{"compound": "CrF₃", "space_group": "R-3c, No. 167", "observed": "density = 3.8 g/cm³ (288 to 298 K)", "method": "HSE06 hybrid DFT", "calculated smallest direct band-gap energy Eg,dir [eV]": 5.21, "crystal density [g cm⁻³]": 3.63}
{"compound": "AgLiI₂", "space_group": "I4₁/amd, No. 141", "method": "r2SCAN meta-GGA", "net magnetic moment μ [μ_B/atom]": 0.00}
{"compound": "MnCuLiS₂", "space_group": "P-4m2, No. 115", "method": "DFT (PBE)", "average volume per atom [Å^3/atom]": 18.0}
{"compound": "BiCoTi", "space_group": "F-43m, No. 216", "method": "the RPA on formation and cohesion (on PBEsol's orbitals)", "RPA cohesive energy [eV per atom]": 4.10}
{"compound": "Rb₃OCl", "space_group": "Pnma, No. 62", "method": "DFT (PBE)", "crystal density [g cm⁻³]": 3.12, "energy relative to competing phases [meV/atom]": 13, "cohesive energy of the solid [eV per atom]": 2.71}
{"compound": "K2Tl2Ni3Cl10", "space_group": "C2/m", "method": "r2SCAN+U", "enthalpy of formation [eV per atom]": -1.35}
{"compound": "SnCs₂As₂", "space_group": "Ibam, No. 72", "observed": "volume = 39.40 Å³/atom (diffraction)", "method": "r2SCAN+rVV10", "average volume per atom [Å^3/atom]": 39.3}
{"compound": "Zn₂Ir₄CaGe₂", "space_group": "Immm, No. 71", "method": "r2SCAN meta-GGA", "crystal density [g cm⁻³]": 12.34, "energy relative to competing phases [meV/atom]": 117, "cohesive energy of the solid [eV per atom]": 4.99, "D(EF) [per eV per atom]": 0.30}
{"compound": "InK₃P₂", "space_group": "Ibam, No. 72", "system": "start: r²SCAN", "method": "GW (G0W0@r2SCAN)", "calculated band gap Eg [eV]": 1.79}
{"compound": "TiLi₂F₆", "space_group": "P4₂/mnm, No. 136", "system": "metal: Li", "method": "r2SCAN meta-GGA", "reduction potential vs. Li [V]": 2.14, "Li capacity of the first reduction step [mAh/g]": 153, "oxidation potential vs. Li metal [V]": 6.73, "theoretical Li capacity of the first oxidation plateau [mAh/g]": 305}
{"compound": "RuAlO₄", "space_group": "Pnc2, No. 30", "method": "r2SCAN meta-GGA", "crystal density [g cm⁻³]": 5.52, "energy relative to competing phases [meV/atom]": 19, "cohesive energy of the solid [eV per atom]": 5.51}
{"compound": "AlNb3O6", "space_group": "C2/m", "method": "r2SCAN meta-GGA", "net magnetic moment μ [μ_B/atom]": 0.00}
{"compound": "CrZnRb₂F₆", "space_group": "P4/mmm, No. 123", "method": "HSE06 hybrid DFT", "enthalpy of formation [eV per atom]": -2.76}
{"compound": "ZnBaGe", "space_group": "P6₃/mmc, No. 194", "observed": "volume = 27.68 Å³/atom (diffraction)", "method": "DFT (PBE)", "average volume per atom [Å^3/atom]": 28.2}
{"compound": "PdCu₂Cl₄", "space_group": "P4/mcc, No. 124", "method": "HSE06 hybrid DFT", "calculated smallest direct band-gap energy Eg,dir [eV]": 1.06}
{"compound": "GaZnPr", "space_group": "P-6m2, No. 187", "method": "r2SCAN meta-GGA", "average volume per atom [Å^3/atom]": 22.1}
{"compound": "GaPdEu", "space_group": "Pnma, No. 62", "method": "DFT (PBE)", "calculated band gap Eg [eV]": 0.00}
{"compound": "Mn₂EuKO₆", "space_group": "P4/mmm, No. 123", "method": "r2SCAN meta-GGA", "crystal density [g cm⁻³]": 6.16, "energy relative to competing phases [meV/atom]": 42, "cohesive energy of the solid [eV per atom]": 4.96, "D(EF) [per eV per atom]": 0.07}
{"compound": "LiFe4CrO8", "space_group": "C2/m", "observed": "Li0.5Fe2Cr0.5O4 (alloy, spinel): saturation moment per atom = 0.231 μB", "method": "r2SCAN+U", "net magnetic moment μ [μ_B/atom]": 0.21}
{"compound": "ReAl", "space_group": "Pm-3m", "method": "r2SCAN meta-GGA", "enthalpy of formation [eV per atom]": -0.01}
{"compound": "CrAl₂BO₆", "space_group": "P2₁, No. 4", "method": "r2SCAN+U", "average volume per atom [Å^3/atom]": 8.5}
{"compound": "FeLi₂NaF₆", "space_group": "Fm-3m, No. 225", "method": "r2SCAN+U", "average volume per atom [Å^3/atom]": 13.2}
{"compound": "CdLiKS₂", "space_group": "I-4m2, No. 119", "method": "r2SCAN+rVV10", "average volume per atom [Å^3/atom]": 22.7}
{"compound": "IrKO₃", "space_group": "Cmcm, No. 63", "method": "DFT (PBE)", "average volume per atom [Å^3/atom]": 13.4}
{"compound": "TiMnI₅", "space_group": "C2/m, No. 12", "method": "r2SCAN+U+rVV10", "calculated band gap Eg [eV]": 1.53}
{"compound": "AgO", "space_group": "Pm-3m, No. 221", "observed": "AgO (P21/c): density = 7.5 g/cm³ (298 K)", "method": "DFT (PBE)", "crystal density [g cm⁻³]": 7.51, "energy relative to competing phases [meV/atom]": 272, "cohesive energy of the solid [eV per atom]": 2.65, "D(EF) [per eV per atom]": 0.66}
{"compound": "AlLiSi₂O₆", "space_group": "P1, No. 1", "observed": "AlLiSi2O6 (C2/c): volume = 9.74 Å³/atom (diffraction)", "method": "r2SCAN meta-GGA", "average volume per atom [Å^3/atom]": 14.9}
{"compound": "In₂CuHf₄", "space_group": "Cmmm, No. 65", "method": "r2SCAN meta-GGA", "enthalpy of formation [eV per atom]": -0.16}
{"compound": "IrGaO₄", "space_group": "I4₁md, No. 109", "method": "r2SCAN meta-GGA", "average volume per atom [Å^3/atom]": 10.3}
{"compound": "A15 V₃Sb", "method": "r2SCAN meta-GGA", "crystal density [g cm⁻³]": 7.73, "cohesive energy of the solid [eV per atom]": 4.42, "D(EF) [per eV per atom]": 0.42}
{"compound": "CuO", "space_group": "P4₂/mmc, No. 131", "method": "DFT (PBE)", "bulk modulus B0 [GPa]": 144}
{"compound": "CoSr₃O₅", "space_group": "P6₃, No. 173", "method": "r2SCAN+U", "remark": "the magnetic order is undecided", "net magnetic moment μ [μ_B/atom]": 0.56}